First-principles data

BLYP predicts that In$_{2}$Te (space group R$\bar{3}$m) has an atomic volume of 41.8 Å^3/atom.

CHGNet 0.3.0 (machine-learned potential) gives ZnPd$_{2}$Cu (space group Fm$\bar{3}$m) an atomic volume of 14.1 Å^3/atom.

PBEsol gives YRhGe$_{3}$ (space group I4mm) an atomic volume of 18.5 Å^3/atom.

PBEsol predicts that reidite (ZrSiO4) (space group I41/a) (+0.8% biaxial strain in the (001) plane) has an atomic volume of 9.9 Å^3/atom. Experimentally, unstrained ZrSiO4 (I41/a) has a volume of 10.09 Å³/atom (diffraction).

MACE-MPA-0 (machine-learned potential) gives NiAlIn (space group F$\bar{4}$3m) an atomic volume of 17.7 Å^3/atom.

HSE06+D3(BJ) gives HfZrS3Te (space group P3m1) an atomic volume of 22.9 Å^3/atom.

HSE06 gives RbLiZnF$_{6}$ (space group P312) (-0.75% uniaxial strain along [0001]) an atomic volume of 15.9 Å^3/atom.

MS1 predicts that WNbC (space group P$\bar{3}$m1) has an atomic volume of 13.1 Å^3/atom.

optB88-vdW gives NaLi$_{2}$BN$_{2}$ (space group I4/mmm) an atomic volume of 10.7 Å^3/atom.

LDA gives Ba2CdWO6 (space group I4/m) an atomic volume of 14.0 Å^3/atom.

SOGGA gives HfTaNbC$_{3}$ (space group P4mm) an atomic volume of 11.3 Å^3/atom.

PET-OMAD-S (machine-learned potential) predicts that Nb$_{4}$Pd (space group Fmmm) has an atomic volume of 16.9 Å^3/atom.

PET-OMAD-S (machine-learned potential) predicts that ordered ZnS$_{0.5}$Se$_{0.5}$ (space group P3m1) has an atomic volume of 20.8 Å^3/atom.

rSCAN predicts that BaSrNb$_{2}$O$_{6}$ (space group Fm$\bar{3}$m) has an atomic volume of 13.7 Å^3/atom.

LDA gives Rb$_{4}$Br$_{2}$IClF$_{4}$ (space group Amm2) an atomic volume of 24.6 Å^3/atom.

r2SCAN gives FeRu$_{3}$Pt$_{4}$ (space group I4/mmm) (remark: not the ground state; doubtful) an atomic volume of 14.4 Å^3/atom.

GFN1-xTB (tight binding) gives GaAl$_{2}$P$_{3}$ (space group I$\bar{4}$m2) (+1.2% uniaxial strain along [001]) an atomic volume of 21.8 Å^3/atom.

vdW-DF3-opt1 predicts that AuAg (space group P4/nmm) has an atomic volume of 17.1 Å^3/atom.

SG4 gives AgPS (space group Pnma) an atomic volume of 19.9 Å^3/atom.

rigid-ion Morse (force field) gives SnGeO4 (space group I41md) an atomic volume of 10.7 Å^3/atom.

HSE12s gives Pd$_{3}$O$_{4}$ (space group Cmmm) an atomic volume of 12.2 Å^3/atom.

r²SCAN+D3(BJ) gives Rb$_{2}$Na$_{2}$HfTe$_{4}$ (space group C222) an atomic volume of 40.8 Å^3/atom.

PBEsol predicts that Y3AgZn2 (space group P4/mmm) has an atomic volume of 22.1 Å^3/atom.

PBEsol gives In$_{2}$AlSbAs$_{2}$ (space group Cm) an atomic volume of 28.2 Å^3/atom.

vdW-DF2 gives Hg3As2I2 (space group C2/m) (at 3 GPa) an atomic volume of 33.0 Å^3/atom.

HISS predicts that CoPt$_{8}$ (space group I4/mmm) (remark: doubtful) has an atomic volume of 14.9 Å^3/atom.

MS-PBEl gives Sc$_{6}$TaNbO$_{2}$ (space group Fm$\bar{3}$m) an atomic volume of 17.6 Å^3/atom.

PET-OMat-S (machine-learned potential) gives ScGe$_{2}$SbTe$_{5}$ (space group Cm) an atomic volume of 31.2 Å^3/atom.

PET-OMat-S (machine-learned potential) predicts that KSrSb (space group P4/nmm) has an atomic volume of 44.6 Å^3/atom.

HSE12s predicts that WRuCu$_{2}$ (space group I$\bar{4}$m2) has an atomic volume of 13.0 Å^3/atom.

r2SCAN predicts that Mg3Sc4Ru (space group P4/mmm) has an atomic volume of 21.8 Å^3/atom.

PBEsol predicts that rock-salt TaC has an atomic volume of 11.0 Å^3/atom. Experimentally, TaC (Fm-3m) has a volume of 11.04 Å³/atom (diffraction).